{"formula": "Rb16Hg7NiF32", "sg": "Pmmm", "xc": "r2SCAN0", "heat of formation [eV per atom]": -2.49}
{"formula": "C1 F2 N2 Sr2", "sg": "#64", "xc": "r2SCAN+rVV10", "heat of formation [eV per atom]": -2.41}
{"formula": "Ca2Ag2Hg", "sg": "C2/m", "xc": "DFT (PBEsol)", "heat of formation [eV per atom]": -0.40}
{"formula": "Fe8Ir", "sg": "R-3", "xc": "r2SCAN meta-GGA", "heat of formation [eV per atom]": -0.08}
{"formula": "Ba1 O2 Sr1", "sg": "#123", "xc": "r2SCAN meta-GGA", "heat of formation [eV per atom]": -2.81}
{"formula": "Cu1 Mo2 P1", "sg": "#12", "xc": "r2SCAN meta-GGA", "heat of formation [eV per atom]": -0.23}
{"formula": "FeCr8Mo7F48", "sg": "R-3", "xc": "r2SCAN meta-GGA", "heat of formation [eV per atom]": -2.86}
{"formula": "Ge1 Si1 Sn2", "sg": "#122", "xc": "r2SCAN meta-GGA", "heat of formation [eV per atom]": 0.09}
{"formula": "H2 In1 La2", "sg": "#139", "xc": "r2SCAN meta-GGA", "heat of formation [eV per atom]": -0.73}
{"formula": "N4 Zr3", "sg": "#12", "xc": "r2SCAN meta-GGA", "heat of formation [eV per atom]": -1.77}
{"formula": "Hf3CSb", "sg": "Cmcm", "xc": "r2SCAN meta-GGA", "heat of formation [eV per atom]": -0.79}
{"formula": "Ga1 Ir1 Nb6", "sg": "#200", "xc": "r2SCAN meta-GGA", "heat of formation [eV per atom]": -0.38}
{"formula": "Ge2 Sb2 Sc5", "sg": "#64", "xc": "r2SCAN meta-GGA", "heat of formation [eV per atom]": -1.03}
{"formula": "laitakarite (Bi4Se3)", "xc": "optB86b-vdW", "heat of formation [eV per atom]": -0.27}
{"formula": "In1 Y2", "sg": "#62", "xc": "r2SCAN meta-GGA", "heat of formation [eV per atom]": -0.49}
{"formula": "Ba1 Cl5 Sc1", "sg": "#15", "xc": "r2SCAN meta-GGA", "heat of formation [eV per atom]": -2.58}
{"formula": "BaIn6", "sg": "P4/nbm", "xc": "r2SCAN meta-GGA", "heat of formation [eV per atom]": -0.34}
{"formula": "SrPbO3", "sg": "Pnma", "xc": "r2SCAN+rVV10", "heat of formation [eV per atom]": -1.91, "experimental value": "formation enthalpy = -949.4 kJ/mol (powder, 298.15 K, isoperibol solution calorimetry in 6M HCl)"}
{"formula": "Al3 Fe4 Si1", "sg": "#2", "xc": "r2SCAN meta-GGA", "heat of formation [eV per atom]": -0.11}
{"formula": "Fe2 Ge3 O8", "sg": "#12", "xc": "HSE06 hybrid DFT", "heat of formation [eV per atom]": -1.66}
{"formula": "Fe4 Ni3", "sg": "#2", "xc": "r2SCAN+rVV10", "heat of formation [eV per atom]": -0.06}
{"formula": "Se12 Te17", "sg": "#1", "xc": "r2SCAN+rVV10", "heat of formation [eV per atom]": 0.00}
{"formula": "Fe1 Ta24 W7", "sg": "#69", "xc": "r2SCAN meta-GGA", "heat of formation [eV per atom]": -0.05}
{"formula": "double perovskite Sr2YTaO6", "xc": "r2SCAN+rVV10", "heat of formation [eV per atom]": -3.53}
{"formula": "Co2 Si1 Zn1", "sg": "#225", "xc": "DFT (PBEsol)", "heat of formation [eV per atom]": -0.40}
{"formula": "Ni15 O16", "sg": "#166", "xc": "r2SCAN meta-GGA", "heat of formation [eV per atom]": -1.13}
{"formula": "Ag8 Al7 In1 Mg16 Te32", "sg": "#121", "xc": "HSEsol", "heat of formation [eV per atom]": -0.73}
{"formula": "Au3 Bi2 Na2 Rb1", "sg": "#166", "xc": "r2SCAN+rVV10", "heat of formation [eV per atom]": -0.36}
{"formula": "B2 H2 In2 K2 O18 P4", "sg": "#2", "xc": "r2SCAN meta-GGA", "heat of formation [eV per atom]": -2.30}
{"formula": "O7 P2 Si1", "sg": "#176", "xc": "HSE06 hybrid DFT", "heat of formation [eV per atom]": -2.42}
{"formula": "Fe4 Mg1 O16 Rh3 Zn4", "sg": "#12", "xc": "HSE06 hybrid DFT", "heat of formation [eV per atom]": -1.53}
{"formula": "Co3 Ge2 Mn1", "sg": "#164", "xc": "r2SCAN meta-GGA", "heat of formation [eV per atom]": -0.19}